Computed values

Cu2O [R-3m], +1.2% uniaxial strain along [1-100]; PBEsol; lowest Γ-point phonon frequency excluding acoustic modes (imaginary reported as negative) 73.61 1/cm
Cd<sub>3</sub>HgSTe<sub>3</sub> [Pmm2]; PET-OMat-S (machine-learned potential); E<sub>f</sub> -0.39 eV atom⁻¹
MgZn<sub>3</sub>O<sub>4</sub> [Pm], P = 8 GPa; GW (G0W0@PBE); computed min. direct gap 2.674 eV [experiment: MgZn3O4 (alloy, P63mc): band gap = 3.83 eV (film, optical absorption)]
4H-Ge, +1% (0001) biaxial strain; GFN1-xTB (tight binding); V/N 24.7 Å3/atom [experiment: unstrained Ge (Fd-3m): volume = 22.64 Å³/atom (298 K, diffraction)]
MgCuPCl [Pmm2], at 6 GPa; LDA; V/N 18.4 Å3/atom
Fe3CdSn [R3m], +1.5% biaxial strain in the (0001) plane; PET-OMat-S (machine-learned potential); elastic strain energy 4.284 meV per atom; mean in-plane stress σ<sub>∥</sub> (positive = tensile) 2.776 GPa
Mn<sub>2</sub>CoNiSb<sub>2</sub> [R3m], P = 3 GPa; PBEsol; V/N 15.7 Å3/atom
MgBi2TiO6 [R-3], +0.5% biaxial strain in the (0001) plane; HSE06; computed min. direct gap 3.689 eV
TiFePd [Imma]; PBE (remark: doubtful); V/N 14.9 Å3/atom
RhCo [P-6m2]; r2SCAN; magnetic moment per atom 1.10 Bohr magnetons per atom
TaReTe<sub>4</sub> [P-3m1], P = 6 GPa; rev-vdW-DF2; computed energy gap 0.00 eV
Y<sub>2</sub>ScIn<sub>3</sub>N<sub>6</sub> [C2]; HSE06; computed energy gap 2.34 eV
Mg<sub>2</sub>Zn<sub>3</sub>O<sub>5</sub> [I-4m2], -1.5% [001] uniaxial strain; PBEsol (remark: doubtful: the differences between the cells may be largely numerical noise or rounding); hole effective mass m<sub>h</sub>* harmonically averaged over directions 0.966 m_0
CdCrSi [C2]; SCAN; computed energy gap 0.00 eV
InGaAl2O6 [R3]; PBEsol; a-axis length 5.008 Å; cell parameter along the c axis 13.56 Å; D<sub>calc</sub> 5.657 g/cc; mean nearest-neighbour distance 1.913 Å
BiVSe<sub>4</sub> [P-6m2], under biaxial strain of +1.5% in the (0001) plane, other dimensions fixed; PBE+D3(BJ); mean nearest-neighbour distance 2.723 Å; minimum distance from Se to its nearest neighbors 2.558 Å; longest center-to-vertex distance in the Se coordination polyhedron 2.889 Å
ZrTiO<sub>4</sub> [Pmmn]; PBE (remark: doubtful); hole effective mass m<sub>h</sub>* harmonically averaged over directions 1.126 m_0
Nb<sub>5</sub>N<sub>6</sub> [P6<sub>3</sub>/mcm], -0.8% (10-10) biaxial strain; PBE; cell parameter along the c axis 10.32 Å; D<sub>calc</sub> 7.486 g/cc; mean nearest-neighbour distance 2.143 Å; minimum distance from Nb to its nearest neighbors 2.130 Å; longest center-to-vertex distance in the Nb coordination polyhedron 2.199 Å; strain along the (10-10) plane normal 0.549 % [experiment: unstrained Nb5N6 (P63/mcm): a = 5.193, c = 10.38 Å (diffraction)]
Pb<sub>2</sub>SeTe [R-3m], P = 1 GPa; PBE0@PBE; computed energy gap 1.25 eV [experiment: PbSe0.5Te0.5 (alloy, Fm-3m) at ambient pressure: band gap = 0.3 eV (300 K, optical gap)]
PAsO<sub>4</sub> [Pnma], -2.4% (001) biaxial strain; PBE+D3(BJ); longest center-to-vertex distance in the As coordination polyhedron 1.838 Å
Fe<sub>2</sub>Co<sub>3</sub>Ag<sub>3</sub> [P4mm]; LAK; magnetic moment per atom 1.43 Bohr magnetons per atom
GaAl<sub>4</sub>As<sub>5</sub> [R3m]; GFN1-xTB (tight binding) (remark: without LO-TO splitting); highest Γ-point phonon frequency 366 1/cm
SrBaRu<sub>2</sub>O<sub>6</sub> [P4/mmm]; revPBE; density of states within about 0.2 eV of the Fermi energy 0.455 states/eV per atom; spin polarization P close to the Fermi level -1.11 %; largest on-site spin moment 0.957 μB
BeLa<sub>3</sub>PS<sub>4</sub> [P-43m], -2% (001) biaxial strain; PET-OMAD-S (machine-learned potential); V/N 24.4 Å3/atom